Computed values

Within DFT (PBEsol), CsBi<sub>2</sub> [Fd-3m, #227] is found to have a bulk modulus of 31 GPa.

Zr4CN3 [Cmmm] was studied in revTPSS, where its density of states within about 0.2 eV of the Fermi level equals 0.284 states/eV per atom.

β-PbO2 [P42/mnm] (-2% uniaxial strain along [001]) was studied in DFT (PBE), where its lattice constant a equals 5.131 Å, its lattice constant c equals 3.375 Å, its density equals 8.942 g/cm³, its mean distance to the nearest neighbour equals 2.189 Å, its shortest distance from O to its first shell of neighbours equals 2.189 Å and its longest distance from O to its first shell of neighbours equals 2.233 Å. As measured, unstrained PbO2 (P42/mnm) has a = 4.95 Å and a density of 9.37 g/cm³ (298 K).

CsCl-type GdCd (constrained to the TmCd lattice) was studied in DFT (LDA), where its net magnetic moment equals 3.69 μB/atom.

BaSnZr<sub>2</sub>O<sub>6</sub> [Amm2, #38] was studied in WC, where its volume equals 14.6 Å³/atom.

Within DFT (PBE), MgBi<sub>2</sub> [P6/mmm, #191] (constrained to the AgBi<sub>2</sub> lattice) is found to have a mean distance to the nearest neighbour of 3.216 Å and a mean distance from the Mg site to its 14 nearest neighbours of 3.541 Å.

InAl<sub>2</sub>P<sub>3</sub> [P3m1, #156] (biaxially strained by -3.6% in the (0001) plane, cell otherwise fixed) was studied in DFT (PBEsol), where its computed band gap equals 0.76 eV.

Within PBE+D3(BJ), Sn<sub>2</sub>S<sub>3</sub>Te [P3m1, #156] is found to have a density of states within about 0.2 eV of the Fermi level of 0.375 states/eV per atom.

Within DFT (PBE), FePt<sub>2</sub>Ni [P4/mmm, #123] (+2.4% uniaxial deformation along [001]) is found to have a net magnetic moment of 1.06 μB/atom.

Within DFT (PBEsol), TaVO<sub>5</sub> [Cm, #8] (+1.5% uniaxial deformation along [100]) is found to have a volume of 12.9 Å³/atom. Experimentally, unstrained TaVO5 (Pnma) has a volume of 16.19 Å³/atom (diffraction).

Tl2Te5 [I4/m] was studied in PET-OMat-S (machine-learned potential), where its shear modulus (Hill average) equals 10.54 GPa, its Young's modulus (Hill average) equals 26.33 GPa, its elastic constant C11 equals 29.01 GPa, its elastic constant C12 equals 3.90 GPa, its elastic constant C13 equals 14.39 GPa and its elastic constant C33 equals 44.59 GPa.

Within DFT (PBE), InGaAlAs<sub>3</sub> [P3m1, #156] is found to have a formation energy of -0.32 eV/atom.